Computed values

At the PBE level, rocksalt AgCl (Fm-3m, no. 225) (ε_biax = +3% in the (110) plane, all other strains zero) shows an E(ε) − E(0) of 8.040 meV atom⁻¹ and an average in-plane stress (tensile positive) of 2.292 GPa.

According to revPBE, InSn (P63/mmc, no. 194) has a N(E) within ~0.2 eV of EF of 0.505 states/eV per atom.

According to PBE, Y4Sb2S3 (P-43m, no. 215) has a formation energy per atom of -1.1 eV/atom.

In the lab, Mg2SiO4 (Pnma) shows a volume of 10.37 Å³/atom (298 K, diffraction). According to SevenNet-l3i5 (machine-learned potential), Mg2SiO4 (P-3m1, no. 164) (starting from the C2/m structure) has a cell volume per atom of 11 Å3/atom.

According to PBE, LaPb2TaO6 (Pmm2) has a theoretical density of 7.597 g/cc, a mean nearest-neighbor separation of 2.099 angstrom, an a-axis length of 3.994 angstrom, a length of lattice vector b of 8.081 angstrom, a cell parameter along the c axis of 5.623 angstrom and a mean bond length between the La site and its 6 nearest neighbours of 2.514 angstrom.

At the PBEsol level, GaBSb2 (P-4m2, no. 115) shows a Voigt–Reuss–Hill shear modulus of 44.64 GPa, a Young's modulus E in the Hill approximation of 111.0 GPa, a C11 of 133.8 GPa, a C12 of 29.95 GPa, a C13 of 48.60 GPa and a C33 of 126.2 GPa.

At the PBEsol level, YAlO3 (Imma) (+1.5% uniaxial strain along [001], other dimensions held) shows a mean nearest-neighbor separation of 1.969 angstrom, a minimum first-shell distance around Y of 2.240 angstrom and a maximum distance from Y to its first-shell neighbors of 2.333 angstrom.

At the PBEsol level, Mn3Co2Ni (Cmmm, no. 65) shows a N(E) within ~0.2 eV of EF of 0.794 states/eV per atom, a degree of spin polarisation around EF of 60.72 % and a largest single-site spin moment (m_max) of 3.108 Bohr magnetons.

At the PBE level, HfGeSiN4 (Cm) (-2.4% biaxial strain in the (001) plane) shows an E(ε) − E(0) of 17.25 meV atom⁻¹ and an average in-plane stress (tensile positive) of -10.41 GPa.

According to PBE, Pt3Ni2Ge2Si3 (Cmmm, no. 65) has a N(E) within ~0.2 eV of EF of 0.410 states/eV per atom.

According to GW (G0W0 from PBE), CaPbTi2O6 (P4/mmm, no. 123) has a computed bandgap of 3.2 eV.

At the PET-OMAD-S (machine-learned potential) level, ordered Sn0.25Ge0.75 (P-3m1, no. 164) (under biaxial strain of +3% in the (0001) plane) shows a cell volume per atom of 27 Å3/atom.

At the SCAN level, PdNi (P-6m2) (-0.75% biaxial strain in the (10-10) plane) shows a net magnetic moment μ of 0.6 Bohr magnetons per atom.

According to PBEsol, Al3P2As (P3m1, no. 156) (under uniaxial strain of +0.5% in the [0001] direction) has an a-axis length of 3.913 angstrom, a cell parameter along the c axis of 9.643 angstrom, a theoretical density of 2.828 g/cc, a mean nearest-neighbor separation of 2.386 angstrom, a minimum first-shell distance around P of 2.375 angstrom and a maximum distance from P to its first-shell neighbors of 2.388 angstrom.

According to PBEsol, GeTiO4 (Cmmm, no. 65) has a computed bandgap of 1.2 eV.

At the PBEsol level, ordered Mg0.5Zn0.5GeO3 (R3, no. 146) shows a hole conductivity effective mass (directional harmonic mean) of 2.179 m₀.

According to r2SCAN+rVV10, Al2TaSbO8 (P2, no. 3) (remark: doubtful) has a hole conductivity effective mass (directional harmonic mean) of 1.613 m₀.

At the PBE level, ordered NiSe0.5S0.5 (P-6m2, no. 187) shows a N(E) within ~0.2 eV of EF of 0.654 states/eV per atom and a Fermi-surface average of vF of 3.465 10⁵ m/s.

At the PBEsol level, BaTiSe3 (Amm2, no. 38) shows a cell volume per atom of 25 Å3/atom.

At the LAK level, PbBiFeTiO6 (Imm2, no. 44) (under biaxial strain of -0.5% in the (100) plane) shows a computed bandgap of 1.7 eV.

According to r2SCAN, Sr2OF2 (Cmmm, no. 65) has an a-axis length of 3.909 angstrom, a length of lattice vector b of 13.48 angstrom, a cell parameter along the c axis of 3.217 angstrom, a theoretical density of 4.490 g/cc and a mean nearest-neighbor separation of 2.470 angstrom.

According to LDA, ZnIn2SiO6 (R-3, no. 148) (under biaxial strain of +3% in the (0001) plane) has a computed min. direct gap of 1.198 eV.

When AlN (wurtzite, P63mc) is measured, the band gap is 5.9 eV (300 K). At the r2SCAN level, rocksalt AlN shows a computed bandgap of 5.4 eV.

Experiment gives unstrained Sr3Ge2As4 (P21/c) a volume of 27.21 Å³/atom (diffraction). At the PET-MAD-S 1.6 (machine-learned potential) level, Sr3Ge2As4 (P21/c, no. 14) (under biaxial strain of -1% in the (001) plane) shows a cell volume per atom of 27 Å3/atom.